trigonal BaCd2P2 (#164); r²SCAN; volume: 26 Å³/atom
Rb2Be2O3 (I213); HSE; volume: 17 Å³/atom
tetragonal Cl12FeRb4Sb (#123); r2SCAN+U+rVV10; volume: 27 Å³/atom
trigonal H6K2Ni (#164); r²SCAN; volume: 13 Å³/atom
tetragonal Pt2Rh6WZn (#123); r²SCAN; volume: 14 Å³/atom
orthorhombic GaPt3 (#74); GGA-PBE; volume: 15 Å³/atom; vs experimental value: GaPt3 (P4/mbm): volume = 14.76 Å³/atom (diffraction)
rock-salt zirconium monophosphide; r²SCAN; volume: 19 Å³/atom; vs experimental value: volume = 18.30 Å³/atom (diffraction)
LaNi2O6 (P-31m); r2SCAN+U; volume: 12 Å³/atom
tetragonal H4Mg2Y3 (#139); r²SCAN; volume: 17 Å³/atom
rhombohedral FeMg2O6Ru (#146); r2SCAN+U; volume: 10 Å³/atom
orthorhombic MgO4SiV (#74); r2SCAN+U; volume: 10 Å³/atom
VW2GaB4 (Pmmm); r²SCAN; volume: 10 Å³/atom
orthorhombic CsF4Mn (#51); r2SCAN+U; volume: 17 Å³/atom; vs experimental value: CsF4Mn (P4/nmm): volume = 16.66 Å³/atom (diffraction)
monoclinic Cu2HfTe3 (#12); r²SCAN; volume: 25 Å³/atom; vs experimental value: volume = 24.42 Å³/atom (diffraction)
monoclinic uranic oxide (#10); r2SCAN+rVV10; volume: 16 Å³/atom; vs experimental value: UO3 (Pm-3m): volume = 18.06 Å³/atom (diffraction)
trigonal Ag4Ni5O10 (#156); r²SCAN; volume: 11 Å³/atom
orthorhombic HOTb (#62); GGA-PBE; volume: 12 Å³/atom
monoclinic Co5CsS4 (#12); r²SCAN; volume: 17 Å³/atom
Rb2(OH)2·H2O (Imm2); r2SCAN+rVV10; volume: 14 Å³/atom
rhombohedral Au3Bi2CsK2 (#166); GGA-PBE; volume: 35 Å³/atom
rhombohedral Cl6CoY (#146); r2SCAN+rVV10; volume: 24 Å³/atom
tetragonal Au2Nb5Si (#140); GGA-PBE; volume: 17 Å³/atom
orthorhombic CrH3Li3O (#71); r²SCAN; volume: 8 Å³/atom
orthorhombic OsReU2 (#25); r²SCAN; volume: 18 Å³/atom
orthorhombic AsFe2O5 (#62); r2SCAN+U; volume: 12 Å³/atom
monoclinic IMgSe2 (#3); r2SCAN+rVV10; volume: 29 Å³/atom
tetragonal NiO6RuSb (#102); r2SCAN+U; volume: 11 Å³/atom
monoclinic Co2Ga2Ir (#10); LDA; volume: 12 Å³/atom
tetragonal AlGeMg (#129); GGA-PBE; volume: 19 Å³/atom
rhombohedral AsO3Sb (#146); r2SCAN+rVV10; volume: 18 Å³/atom; vs experimental value: AsO3Sb (P21/c): volume = 16.22 Å³/atom (diffraction)
Np2Rh10As7 (I4/mmm); GGA-PBE; volume: 17 Å³/atom
orthorhombic BiCs4H (#36); r2SCAN+rVV10; volume: 45 Å³/atom